Experiment gives Ba3Ta2Se9 (P21/c) a volume of 28.37 Å³/atom (273 K, diffraction). r2SCAN0 gives Ba3Ta2Se9 (P21/c) a volume of 29.1 A^3/atom.
In the lab, Mn3O4 (I41/amd) shows a formation enthalpy of -1386.6 kJ/mol (298 K). rVV10 gives tetragonal spinel Mn3O4 an E_form of -1.78 eV atom⁻¹.